DFT results

compound & symmetry & expt. & theory & calculated band gap E$_g$ [eV] \\
\hline
SrNb$_2$O$_6$ & Pmma & SrNb2O6 (P21/c): band gap 4.18 eV (powder, UV-vis diffuse reflectance absorption edge) & hybrid DFT (HSE06) & 3.51 \\
NbRu2Cu & P4/mmm & - & DFT-LDA & 0.00 \\